DFT results

Formula & Symmetry & System & lab value & Method & Remark & Result \\
\hline
gallium monotelluride & - & 2D sheet, two layers, turned 180°, Te over a hollow & - & PBE+D3(BJ) & - & a 4.083 Å; mean distance to the closest neighbouring atom 2.562 Å; thickness t measured between outermost atomic centres 13.21 Å; distance between the centres of the two layers 8.210 Å \\
NaCl-type strontium monosulfide & - & - & volume 27.26 Å³/atom (diffraction) & AM05 & - & average volume per atom 26.9 Å3/atom \\
trigonal Pd$_2$Au & No. 164 & - & - & PBEsol & - & a 2.793 Å; c-axis lattice parameter 6.823 Å; theoretical density 14.77 g/cm^3; mean distance to the closest neighbouring atom 2.756 Å; Pd–neighbour distance averaged over the 12 closest atoms 2.784 Å \\
ZrSSe & - & 2D sheet, two layers, parallel, Se over Se & - & LDA & - & interlayer binding energy E$_b$ of the two sheets 0.220 J/m² \\
calcium dichloride & - & 2D sheet, two layers, parallel, Cl over Ca & - & PBEsol+D3(BJ) & - & electron affinity (EA) 2.62 eV \\
trigonal HgZnSTe & No. 156 & - & - & LDA & - & theoretical density 6.867 g/cm^3; mean distance to the closest neighbouring atom 2.426 Å; a 4.175 Å; c-axis lattice parameter 6.816 Å; Zn–neighbour distance averaged over the 4 closest atoms 2.508 Å \\
orthorhombic BiAlTi$_2$ & No. 51 & - & - & PBE & - & average volume per atom 19.1 Å3/atom \\
orthorhombic InAlTi$_6$C$_2$ & No. 51 & 2 + 2 superlattice & - & PBE & - & density of states within about 0.4 eV of the Fermi energy 0.672 states/eV per atom \\
4H-zinc monoselenide & - & - & ZnSe (phase not stated): hole mass 0.6 m_e (300 K, zincblende and wurtzite not distinguished) & PBE & - & reciprocal of the direction-averaged inverse hole effective mass 0.247 m₀ \\
AlGaN2 & P-4m2 & 4 + 4 superlattice & - & r2SCAN & - & average volume per atom 10.9 Å3/atom \\
InSbTe$_3$ & - & 2D sheet, two layers, parallel, Te over Sb & - & PBE+D3 & doubtful & work function Φ 4.41 eV \\
trigonal Al$_2$LiNaS$_4$ & No. 156 & 1 + 1 superlattice & - & PBE & - & theoretical density 2.002 g/cm^3; mean distance to the closest neighbouring atom 2.278 Å; a 3.839 Å; c-axis lattice parameter 13.79 Å; Li–neighbour distance averaged over the 3 closest atoms 2.341 Å; Na–neighbour distance averaged over the 3 closest atoms 2.563 Å \\
HfNb2TiSi8 & Amm2 & - & - & PBE & doubtful: it includes the strain energy of another functional's geometry & ΔE$_f$ -0.46 eV per atom \\
plumbous chloride & - & 2D sheet, two layers, turned 180°, Cl over Cl & - & rev-vdW-DF2 & - & ionisation energy 7.50 eV \\
trigonal Zr$_3$Hf$_3$O$_2$ & No. 150 & 1 + 1 superlattice & - & SevenNet-l3i5 (machine-learned potential) & - & ΔE$_f$ -1.38 eV per atom \\
GeC & - & sheet & - & rev-vdW-DF2 & - & a 3.231 Å; mean distance to the closest neighbouring atom 1.865 Å; thickness t measured between outermost atomic centres 0.000 Å \\